According to GGA-PBE, orthorhombic PdPBr (P2_12_12_1, #19) has an atomic volume of 21.8 Å³/atom.
At the LDA level, the (110) surface of LiIrGa2 (Fm-3m) (10.6 Å film) (remark: doubtful: it includes the strain energy of another functional's geometry) shows a surface energy γ of 1.24 J/m^2.
According to GGA-PBE, hexagonal TiMoN2(11-20) (P-6m2, #187) (5.7-Å-thick slab) has a vacuum work function of 3.98 eV.
At the GGA-PBE level, orthorhombic FeCoB(010) (Pbcm, #57) (7.5-Å-thick slab) shows a surface energy γ of 3.12 J/m^2.
According to PET-MAD-S 1.6 (machine-learned potential), orthorhombic HfMoP2 (Imm2, #44) has a lowest optical-branch frequency at the BZ center (negative for an imaginary mode) of 142.2 cm⁻¹.
At the GGA-PBEsol level, a sheet of InSb3Te6 (remark: doubtful) shows an electron affinity of 4.65 eV.
According to LDA, the (010) surface of ZrHfO4 (Pmmn) (3.5 Å film) has an ionization potential (IP) of 6.36 eV.
According to SevenNet-l3i5 (machine-learned potential), Ga4AlP5 (Imm2) has a polycrystalline shear modulus in the Voigt-Reuss-Hill approximation of 39.51 GPa, a VRH Young's modulus of 101.0 GPa, a Poisson's ratio (Voigt–Reuss–Hill average) of 0.279 and an empirical-model Hv of 5.966 GPa.
When HfTiO4 (Pbcn) is measured, the density is 7.21 g/cm³. At the GGA-PBEsol level, monoclinic hafnium titanate (Pc, #7) shows a unit-cell parameter a of 4.841 angstrom, a unit-cell parameter b of 5.268 angstrom, a unit cell dimension c of 4.976 angstrom, a volumetric mass density of 7.631 g/cm3, an avg. NN distance rNN of 1.917 angstrom and an angle between the a and c axes of the conventional cell of 95.20 degrees.
According to GGA-PBE, monoclinic InGa2AuSb4 (Pm, #6) has an electronic DOS in a window of about ±0.4 eV centered on the Fermi energy of 0.372 states/eV per atom.
According to GFN1-xTB (tight binding), hexagonal NbWSe4 (P-6m2, #187) has an electronic DOS in a window of about ±0.4 eV centered on the Fermi energy of 0.580 states/eV per atom.
At the r2SCAN+rVV10 level, Ga3In2AsSb4 (Cm) (remark: doubtful: it includes the strain energy of another functional's geometry) shows an enthalpy of formation of -0.22 eV per atom.
According to LDA, the (110) surface of CoNiAl2 (P4/mmm) (9.9 Å film) has an avg. NN distance rNN of 2.392 angstrom, a slab thickness d between the centres of the outermost atoms of 8.137 angstrom and a smallest interatomic separation of 2.338 angstrom.
At the PBE+D3(BJ) level, a sheet of CrNbS4 (Cm) (1 layer) shows an avg. NN distance rNN of 2.344 angstrom, a vertical height h between the lowest and highest atoms of 3.151 angstrom, a unit-cell parameter a of 3.184 angstrom and a unit-cell parameter b of 5.497 angstrom.
At the PET-OMat-S (machine-learned potential) level, monoclinic AlInN2 (P2/m, #10) shows an atomic volume of 10.8 Å³/atom.
At the HSE03 level, the (11-20) surface of Li2NbBiO6 (R-3) (10.4 Å film) shows an electron affinity of 6.03 eV.
According to r²SCAN, orthorhombic SiGe2 (C222_1, #20) has an atomic volume of 20.0 Å³/atom.
At the GGA-PBE level, hcp scandium (P6_3/mmc, #194) shows an electronic DOS in a window of about ±0.4 eV centered on the Fermi energy of 1.640 states/eV per atom.
According to GGA-PBE, 2H-aluminium nitride(11-20) (7.8-Å-thick slab) has an avg. NN distance rNN of 1.850 angstrom, a slab thickness d between the centres of the outermost atoms of 6.243 angstrom and a smallest interatomic separation of 1.797 angstrom.
When SrAgAs (P63/mmc) is measured, the volume is 24.55 Å³/atom (diffraction). At the r²SCAN level, hexagonal SrAgAs (P6_3/mmc, #194) shows an atomic volume of 24.9 Å³/atom.
At the RPBE level, a neutral missing Al atom (V(Al)) (next to 1 N and 3 O) in rhombohedral Al3NO3 (R-3m, #166) (28-atom supercell, referenced to the pure elements) (remark: doubtful: it includes the strain energy of another functional's geometry) shows a ΔEf of 9.79 eV.
At the GGA-PBEsol level, Co substituting for Ni in MoNiP (P-62m) (1 in 9) shows a ΔE_sub of -0.24 eV.
At the GGA-PBE level, Cu on the Mn site (Cu(Mn)) in cubic perovskite potassium trifluoromanganate (Pm-3m, #221) (on 1 of 8 sublattice sites) shows a net spin magnetic moment per cell of 4.002 μ_B and a largest atomic spin magnetic moment of 4.473 μ_B.
At the PBE+D4 level, a sheet of Sb2Se2Te (R-3m) (3 layers) shows a cleaving energy of 0.42 J/m^2.